Formula	Symmetry	Theory	Bulk modulus [GPa]	observed
tetragonal GaBiGe7O18	P42nm	r2SCAN	228	-
YNi2Si2	I4/mmm	r2SCAN	148	-
Ta2V3Ge	P63/mmc	r2SCAN	199	-
tetragonal Rh2CoFe4Mn	P4/nmm	r2SCAN	183	-
tetragonal AlCo4Fe5	P4/mmm	r2SCAN	193	-
tetragonal CdBaAsF	P4/nmm	r2SCAN+rVV10	53	-
orthorhombic Sc3P	Cmcm	PBEsol	79	-
rhombohedral In2Mg3BiPbTlO12	R3	r2SCAN	144	-
orthorhombic V2B3	Cmcm	r2SCAN	294	-
Y3P	P63/mmc	PBEsol	49	-
orthorhombic VMgSiO4	Imma	r2SCAN	198	-
hexagonal MoWC2	P-6m2	r2SCAN	384	Mo0.5W0.5C (alloy, P-6m2): bulk modulus = 399.9 GPa (in situ high-pressure XRD)
RaAcFe2O5	P4/mmm	r2SCAN	137	-
orthorhombic Be2Ni2CoHo	Cmmm	r2SCAN	142	-
hexagonal AlTi2N	P63/mmc	r2SCAN	168	bulk modulus = 176.3 GPa (ultrasonic pulse echo)
hexagonal AlTa2Hf4C5	P63/mmc	r2SCAN	220	-
tetragonal Ru2DySi2	I4/mmm	r2SCAN	163	-
monoclinic Ta2BiY2LaO12	C2/c	r2SCAN	142	-
tetragonal Cd4OS3	I-42m	r2SCAN+rVV10	73	-
tetragonal GaPt6Er	P4/mmm	r2SCAN	215	-
hexagonal Ba5Sb3Br	P63/mcm	r2SCAN+rVV10	32	-
hexagonal CoTa2B3	P6/mmm	r2SCAN	300	-
tetragonal TaMnN	P4/nmm	r2SCAN	207	-
Nb2PS	Pmm2	r2SCAN	190	-